Within PET-OMAD-S (machine-learned potential), Ga4 In1 N6 Y1 (No. 8) is found to have a volume of 13 Å³/atom.

Within r2SCAN+rVV10, Al4C2Sn (R3m) (at 2 GPa) is found to have a computed band gap of 0.0 eV.

Al2 F9 Fe1 (No. 164) (+2% equibiaxial strain in (0001)) was studied in DFT-LDA, where its net moment equals 0.4 μB/atom.

Within DFT (PBEsol), Zr3Si3N8 (Pm) is found to have a volume of 14 Å³/atom.

Al1 Ga2 In1 Sb4 (No. 8) was studied in MACE-MPA-0 (machine-learned potential), where its shear modulus (Hill average) equals 23.22 GPa and its Young's modulus (Hill average) equals 59.89 GPa.

As1 In3 Sb2 (No. 156) was studied in DFT (PBE), where its density equals 5.366 g/cm³, its mean distance to the nearest neighbour equals 2.774 Å, its lattice constant a equals 4.590 Å, its lattice constant c equals 11.24 Å and its mean distance from the In site to its 4 nearest neighbours equals 2.812 Å.

Within DFT (PBE), Fe2 Mn1 (No. 164) (-3% equibiaxial strain in (0001)) is found to have a volume of 10 Å³/atom.

Within DFT (PBEsol), GeSi2C2Sn (Cm) (-3% uniaxial strain along [001], other dimensions held) is found to have a mean distance to the nearest neighbour of 2.000 Å, a shortest distance from Si to its first shell of neighbours of 1.871 Å and a longest distance from Si to its first shell of neighbours of 1.978 Å.

Lu1 Nb1 O4 (No. 115) was studied in DFT (PBEsol), where its lowest optical phonon at the zone centre (negative if imaginary) equals -171.8 cm⁻¹, its mean electronic relative permittivity equals 6.591, its long-wavelength refractive index (mean over directions) equals 2.567 and its birefringence (extraordinary less ordinary index) equals -0.403.

A two-dimensional crystal of Ga1 In2 Se3 (uniaxial Δa/a0 = +1% at fixed transverse dimensions, with a the shortest lattice vector) was studied in DFT (PBEsol), where its hole mass (harmonic mean over directions) equals 3.111 m_e, its energy relative to the unstrained cell equals 0.556 meV/atom and its uniaxial stress, positive in tension equals 0.590 N/m.

Within MACE-MPA-0 (machine-learned potential), Mn3 Si1 W2 (No. 194) (uniaxial strain ∥ [0001]: -3.6%) is found to have a volume of 12 Å³/atom.

Within DFT (PBEsol), TiN (Fm-3m) (on the lattice of HfN) is found to have an elastic constant C44 of 135.3 GPa, a Poisson's ratio (Hill average) of 0.152, a longitudinal speed of sound in a polycrystal of 7.607 km/s, a transverse speed of sound in a polycrystal of 4.874 km/s and an elastic Debye temperature of 710.0 K. As measured, unstrained TiN (B1, Fm-3m) has a Debye temperature of 636 K (calorimetric, computed per mole of metal atoms only, low-temperature specific heat). As measured, unstrained TiN (cubic, Fm-3m) has a Poisson's ratio of 0.19.

Within RPBE, rhombohedral Sb (No. 166) ((0001) biaxial strain, ε∥ = +1%, ε⊥ = 0) (remark: doubtful: the k-mesh, or the interpolation on it, may be too coarse) is found to have a density of states within about 0.2 eV of the Fermi level of 0.061 states/eV per atom.

Br1 Ga2 P1 (No. 160) was studied in DFT (r2SCAN), where its computed smallest direct gap equals 1.675 eV.

zinc-blende AlP (F-43m) was studied in PBE+D3(BJ), where its volume equals 21 Å³/atom.

Within DFT (PBEsol), Ga1 In1 Mg1 O4 (No. 160) (+1.5% equibiaxial strain in (0001)) is found to have a computed smallest direct gap of 2.091 eV.

Within SevenNet-l3i5 (machine-learned potential), Al1 Ga1 S3 (No. 148) is found to have a lowest optical phonon at the zone centre (negative if imaginary) of 74.42 cm⁻¹.

S3 Sb1 Tl3 (No. 160) (uniaxial strain ∥ [11-20]: +2.25%) was studied in HSE06@PBE, where its computed band gap equals 1.7 eV. Experimentally, unstrained S3 Sb1 Tl3 (R3m) has a band gap of 1.78 eV (optical spectroscopy).

Mg1 O2 Zn1 (No. 156) (uniaxial strain ∥ [0001]: +0.75%) was studied in DFT (PBEsol), where its hole mass (harmonic mean over directions) equals 1.000 m_e, its energy relative to the unstrained cell equals 0.202 meV/atom and its uniaxial stress, positive in tension equals 0.872 GPa.

A two-dimensional crystal of Nb1 Se4 W1 was studied in DFT (PBEsol), where its density of states within about 0.2 eV of the Fermi level equals 0.589 states/eV per atom.

ScAlN2 (P3m1) (-3.6% uniaxial strain along [11-20], other dimensions held) was studied in DFT (PBEsol) (remark: doubtful), where its mean electron mass equals 0.78 m_e.

CdSiCS (P3m1) (-1% uniaxial strain along [0001]) was studied in PW91, where its mean electron mass equals 0.32 m_e.

Within PBEsol+U, Fe1 I1 P1 (No. 31) is found to have a mean electron mass of 1.24 m_e.

Ge1 Si1 (No. 164) (+3% equibiaxial strain in (0001)) was studied in DFT (PBE), where its energy relative to the unstrained cell equals 21.38 meV/atom and its mean in-plane stress, positive in tension equals 4.888 GPa.

Co5 Ni1 Ru1 (No. 8) was studied in DFT (PBE), where its lattice constant a equals 8.384 Å, its lattice constant b equals 2.529 Å, its lattice constant c equals 7.543 Å, its density equals 9.482 g/cm³, its mean distance to the nearest neighbour equals 2.488 Å and its β of the conventional cell equals 95.56 °.

Within DFT (PBEsol), Cu1 O2 Tl1 (No. 194) is found to have a volume of 15 Å³/atom.

Co2 Fe1 Ni3 (No. 12) (external pressure of 5 GPa) was studied in DFT (PBEsol), where its longest distance from Ni to its first shell of neighbours equals 2.472 Å and its change in volume equals -2.064 %.

LaBiAl2O6 (I-42m) (+3.6% biaxial strain in the (001) plane) was studied in MACE-MPA-0 (machine-learned potential), where its volume equals 12 Å³/atom.

As1 In8 P7 (No. 42) was studied in DFT (PBEsol), where its volume equals 26 Å³/atom.

Within AM05, Co1 Ni1 O2 (No. 10) (+0.8% equibiaxial strain in (100)) (remark: doubtful) is found to have a density of states within about 0.4 eV of the Fermi level of 1.049 states/eV per atom.

Hf1 O8 Ti2 V1 (No. 3) (+0.8% equibiaxial strain in (010)) was studied in MACE-MPA-0 (machine-learned potential), where its energy relative to the unstrained cell equals 1.473 meV/atom and its mean in-plane stress, positive in tension equals 2.667 GPa.

Al4 As3 Ga2 Sb3 (No. 8) was studied in DFT-LDA, where its volume equals 25 Å³/atom.